KMoO2 (R-3m) by r²SCAN+U => theoretical bandgap 3.45 eV
beta-InSe by hybrid DFT (HSE06) => theoretical bandgap 1.20 eV; vs measured: band gap = 1.34 eV (as the energy of the lowest free exciton, at 17 K, by optical absorption, on a single crystal)
BeMgSiS₄ (I-4, no. 82) by hybrid DFT (HSE06) => theoretical bandgap 4.26 eV
ZnMg₅Sb₄ (I2₁2₁2₁, no. 24) by hybrid DFT (HSE06) => theoretical bandgap 1.26 eV
Li3La6ZnIn3Se16 (R3c) by r²SCANh => theoretical bandgap 2.97 eV
MgZn2P2 (P-3m1) by hybrid DFT (HSE06) => theoretical bandgap 1.24 eV
Ag2SnTeS2 (Imm2) by hybrid DFT (HSE06) => theoretical bandgap 0.94 eV
CuAsTe (C2/c) by hybrid DFT (HSE06) => theoretical bandgap 0.48 eV
AgYTe₂ (P-42₁m, no. 113) by hybrid DFT (HSE06) => theoretical bandgap 1.44 eV
Te₃Se₃ (R3, no. 146) by r²SCANh => theoretical bandgap 1.75 eV; vs measured: Se0.5Te0.5 (alloy, P3121): optical gap = 0.75 eV (approximate, nominal composition, optical absorption)
Al₃NaO₆H₂ (R-3m, no. 166) by DFT (r2SCAN) => theoretical bandgap 6.25 eV
Tl2AgVO4 (C2/c) by r²SCAN+U => theoretical bandgap 2.62 eV